DFT results

crystal	space group	case	observed	functional	remark	result
RuNiSi4	R-3m	at 12 GPa	-	PBE	-	volume per atom 13.4 Å³ per atom
TaSiC2	P63mc	-	-	revPBE	-	DOS near EF (about ±0.4 eV) 0.341 states/eV per atom
ZnSiN2	R3m	-	-	B3LYP	-	calculated smallest valence-to-conduction band gap at the same k-point 2.581 eV
PbSiCSn	R3m	-	-	LDA	-	formation energy from the elements 0.48 eV per atom
CdCr2Se4 spinel	-	+1% uniaxial strain along [111]	unstrained CdCr2Se4 (Fd-3m): volume 22.07 Å³/atom (diffraction)	CHGNet 0.3.0 (machine-learned potential)	-	volume per atom 23.0 Å³ per atom
ScSbSe2Te	R3m	-	-	r²SCAN+rVV10	-	calculated smallest valence-to-conduction band gap at the same k-point 0.820 eV
CoNi3Si8	Cmmm	-	-	PBE	-	volume per atom 13.2 Å³ per atom
alpha-Bi2SeO5	-	-4.5% biaxial strain in the (100) plane, other dimensions held	-	r²SCAN+D3(BJ)	-	mean nearest-neighbor separation 1.919 Å; min. O–1NN distance 1.697 Å; first-shell O bond distance (max.) 2.400 Å
AgGaOS	Pmm2	-3.6% biaxial strain in the (010) plane	-	PW91	-	volume per atom 17.3 Å³ per atom
Ti2W2AlC3	P3m1	-2% uniaxial strain along [0001]	-	PBE	-	DOS near EF (about ±0.4 eV) 0.292 states/eV per atom; E_strain 4.751 meV per atom; applied uniaxial stress (σ > 0 for tension) -6.189 GPa
ordered Mg0.5Cd0.5S0.5Se0.5	Pmm2	+0.5% uniaxial strain along [010]	-	HSE06@PBE	-	calculated smallest valence-to-conduction band gap at the same k-point 2.553 eV
YbMg2Bi2	P-3m1	-	band gap 0.3 eV (powder, thermal gap from Arrhenius fit of intrinsic resistivity)	HSE06	4f levels left out	calculated VBM–CBM gap 0.90 eV
TiVO4	Cmmm	+1% biaxial strain in the (010) plane, other dimensions held	-	PBE	-	magnetic moment 0.17 μ_B/atom
BaFe2SnO6	R3	-	-	PBEsol	-	formation energy from the elements -1.73 eV per atom
W3S5Se	-	sheet	-	GFN1-xTB (tight binding)	-	CBM effective mass 0.41 mₑ
delafossite CuTaN2	-	-	-	r2SCAN	doubtful	CBM effective mass 0.35 mₑ
zinc-blende AlP	-	-	smallest direct gap 3.6 eV (298 K, at zone centre)	PBE0	-	calculated smallest valence-to-conduction band gap at the same k-point 4.932 eV
ordered MoS0.25Se1.75	Cm	+0.8% biaxial strain in the (100) plane	-	LDA	-	hole conductivity effective mass (directional harmonic mean) 0.801 mₑ
MnS	Cmc21	-	-	PBEsol	-	calculated VBM–CBM gap 1.37 eV
Sn4Ge3C3	Imm2	-	-	PBE	-	density ρ 5.786 g/cc; mean nearest-neighbor separation 2.229 Å; a-axis lattice constant 3.460 Å; b-axis lattice constant 3.493 Å; cell parameter along the c axis 34.62 Å; average distance from the C site to its 4 nearest neighbors 2.151 Å
rock-salt LaAs	Fm-3m	-3% biaxial strain in the (001) plane	-	PBEsol	-	E_strain 33.68 meV per atom; average in-plane normal stress (+ tensile, − compressive) -6.733 GPa
Li2NbOsS6	R-3	-	-	WC	-	calculated VBM–CBM gap 0.00 eV
AgNiAsCl	R3m	-	-	PBEsol	-	a-axis lattice constant 3.264 Å; cell parameter along the c axis 22.55 Å; density ρ 6.633 g/cc; mean nearest-neighbor separation 2.391 Å; min. Ni–1NN distance 2.305 Å; first-shell Ni bond distance (max.) 2.494 Å
Ni6GaSi	P4/mmm	+2% uniaxial strain along [110]	-	WC	-	DOS near EF (about ±0.2 eV) 0.920 states/eV per atom
wolframite-type ScTaO4	P2/c	-	-	RPBE	doubtful: it includes the strain energy of another functional's geometry	formation energy from the elements -3.17 eV per atom
PtNi5Si3	Amm2	+2.4% biaxial strain in the (001) plane	-	PBEsol	-	DOS near EF (about ±0.2 eV) 0.261 states/eV per atom; E_strain 9.370 meV per atom; average in-plane normal stress (+ tensile, − compressive) 5.395 GPa
CeC3O6H3	R3m	+1% biaxial strain in the (0001) plane	-	PBEsol	-	spin polarization near the Fermi level 92.47 %; maximum atom-resolved spin moment 0.959 Bohr magnetons; E_strain 0.615 meV per atom; average in-plane normal stress (+ tensile, − compressive) 1.371 GPa
NaBi2	Fd-3m	-	-	LDA	-	volume per atom 32.4 Å³ per atom
Ta3Hf2N5	Amm2	-	-	LDA	-	formation energy from the elements -1.59 eV per atom
ordered InTe0.5Se0.25S0.25	P3m1	-0.5% uniaxial strain along [11-20]	-	PBE+D3(BJ)	-	E_strain 0.172 meV per atom; applied uniaxial stress (σ > 0 for tension) -0.241 GPa
Li2FeP2S6	P312	+1.5% biaxial strain in the (0001) plane, other dimensions held	-	PBE	-	magnetic moment 0.36 μ_B/atom
LaYLu2O6	R32	-	-	HSE06@PBE	-	calculated smallest valence-to-conduction band gap at the same k-point 5.860 eV